Calculated properties

Co2Mn2ZrCa [Imm2], +1% biaxial strain in the (001) plane by PBEsol -> total magnetic moment per atom 0.8 μ_B/atom
Ag2NiPd [Pmmm], +0.8% biaxial strain in the (010) plane by PBE -> total magnetic moment per atom 0.1 μ_B/atom
rhombohedral CrBr3 by r²SCAN -> total magnetic moment per atom 0.8 μ_B/atom; vs experiment: saturation moment per atom 0.75 μB (layered rhombohedral, magnetization)
MnPbCl2I2, free-standing 2D crystal, +1.2% biaxial strain in its plane by revPBE -> total magnetic moment per atom 0.8 μ_B/atom
face-centered cubic Co by r²SCAN -> total magnetic moment per atom 1.9 μ_B/atom; vs experiment: saturation moment per atom 1.75 μB (fcc, 0 K)
AuCoAs [P-62m], at 2.5 GPa by r²SCAN -> total magnetic moment per atom 0.6 μ_B/atom
CuCo [Pm-3m] by r²SCAN -> total magnetic moment per atom 0.9 μ_B/atom
Mn3VO6 [Cmmm] by r²SCAN -> total magnetic moment per atom 1.3 μ_B/atom
V2NbHfO8 [C2/m], spins alternating (110) planes by LDA -> total magnetic moment per atom 0.0 μ_B/atom
BaLa2CoO5 [P4/mbm] by PBE+U -> total magnetic moment per atom 0.0 μ_B/atom
NaCl-type GdN, at 4 GPa by WC -> total magnetic moment per atom 3.5 μ_B/atom; vs experiment: GdN (Fm-3m) at ambient pressure: saturation moment per atom 3.5 μB
MoV2TaO6 [R3] by WC -> total magnetic moment per atom 0.3 μ_B/atom